Simulation summary

Crystal & Symmetry & Case & Theory & Remark & Result & observed \\
\hline
Li2O & P4_2/mnm, No. 136 & - & HSE06 & - & theoretical direct gap E_g,dir 5.219 eV & - \\
ZnSe & P3m1, No. 156 & - & MS2 & - & theoretical direct gap E_g,dir 1.685 eV & ZnSe (sphalerite, F-43m): band gap = 2.58 eV (at Γ) \\
Ag2In2TeS3 & C2, No. 5 & - & HSE06 & - & theoretical direct gap E_g,dir 1.295 eV & - \\
AgNa2LaI6 & R3, No. 146 & at the lattice parameters of KNa2LaI6 & HSE06 & - & theoretical direct gap E_g,dir 4.174 eV & - \\
K3F2Br & Immm & +1.5% uniaxial strain along [100] & DD-r²SCANH & - & theoretical direct gap E_g,dir 8.441 eV & - \\
ilmenite-type ZnSnO3 & - & +3.6% uniaxial deformation along [0001], cell otherwise fixed & HSE06 & - & theoretical direct gap E_g,dir 3.315 eV; energy difference ΔE with respect to the unstrained lattice 9.710 meV/atom; axial stress under uniaxial loading (tensile positive) 7.288 GPa & unstrained ZnSnO3 (R-3): optical gap = 3.7 eV (at an unstated temperature, by optical absorption) \\
ordered Cd0.5Zn0.5Te & Pmm2, No. 25 & - & AM05 & - & theoretical direct gap E_g,dir 0.784 eV & - \\
RbCdClBr2 & P21/m & - & HSE06 & - & theoretical direct gap E_g,dir 4.316 eV & - \\
InGaO3 II & - & (11-20)-plane biaxial strain: +1.6% & HSE06 & - & theoretical direct gap E_g,dir 3.312 eV & unstrained InGaO3 (β-Ga2O3 type, C2/m): band gap = 3.3 eV (approximate) \\
ordered Cd0.2Zn0.8Se & R3m, No. 160 & -2.25% equibiaxial strain in (0001), other strain components zero & revM11 & doubtful: the k-mesh, or the interpolation on it, may be too coarse & theoretical direct gap E_g,dir 7.817 eV & Cd0.2Zn0.8Se (alloy, zincblende, F-43m): band gap = 2.37 eV (film, 300 K, spectroscopic ellipsometry) \\
AgZnGaS3 & Cm, No. 8 & - & GW (G₀W₀@HSE06) & - & theoretical direct gap E_g,dir 2.359 eV & - \\
Ca3BAsO3 & P6_3/mmc, No. 194 & - & r²SCAN+D4 & - & theoretical direct gap E_g,dir 2.896 eV & - \\
ScGaAl2N4 & P-42m, No. 111 & - & SCAN+rVV10 & - & theoretical direct gap E_g,dir 3.865 eV & - \\
SiO2 & I4_1/amd, No. 141 & at the lattice parameters of GeO2 & HSE06 & - & theoretical direct gap E_g,dir 5.954 eV & unstrained SiO2 (P42/mnm): optical gap = 8.75 eV (single crystal, 290 K, optical absorption threshold) \\
NaLiBe2As2 & P-3m1, No. 164 & - & WC & - & theoretical direct gap E_g,dir 1.882 eV & - \\
Y4Al3GaO12 & P-1, No. 2 & - & r²SCAN+rVV10 & - & theoretical direct gap E_g,dir 6.370 eV & - \\
wurtzite AlP & P6_3mc, No. 186 & - & HSE06 & - & theoretical direct gap E_g,dir 3.305 eV & AlP (F-43m): smallest direct gap = 3.62 eV (experimental value from Madelung's handbook) \\
NaLiCd2I6 & Cm, No. 8 & - & r²SCAN+D3(BJ) & - & theoretical direct gap E_g,dir 2.818 eV & - \\
GaAl3BP5 & R3m & - & LDA & - & theoretical direct gap E_g,dir 0.935 eV & - \\
Ag3TaS2Te2 & C2, No. 5 & - & r²SCAN & - & theoretical direct gap E_g,dir 0.992 eV & - \\
2H-CuAlO2 & P6_3/mmc, No. 194 & - & DD-RSH-CAM & - & theoretical direct gap E_g,dir 5.090 eV & - \\
ordered MgS0.5Te0.5 & P3m1, No. 156 & (0001)-plane biaxial strain: +1.5% & CAM-B3LYP & - & theoretical direct gap E_g,dir 5.115 eV; energy difference ΔE with respect to the unstrained lattice 3.283 meV/atom; direction-averaged in-plane stress σ_ip (positive for tension) 1.248 GPa & - \\
CaBi2HfO6 & R3 & -2.4% biaxial strain in the (0001) plane & HSE06 & - & theoretical direct gap E_g,dir 4.380 eV; energy difference ΔE with respect to the unstrained lattice 11.11 meV/atom; direction-averaged in-plane stress σ_ip (positive for tension) -5.069 GPa & - \\
orthorhombic CsPbBr3 & - & +2.4% uniaxial deformation along [100], cell otherwise fixed & r²SCANh+SOC & - & theoretical direct gap E_g,dir 3.417 eV & - \\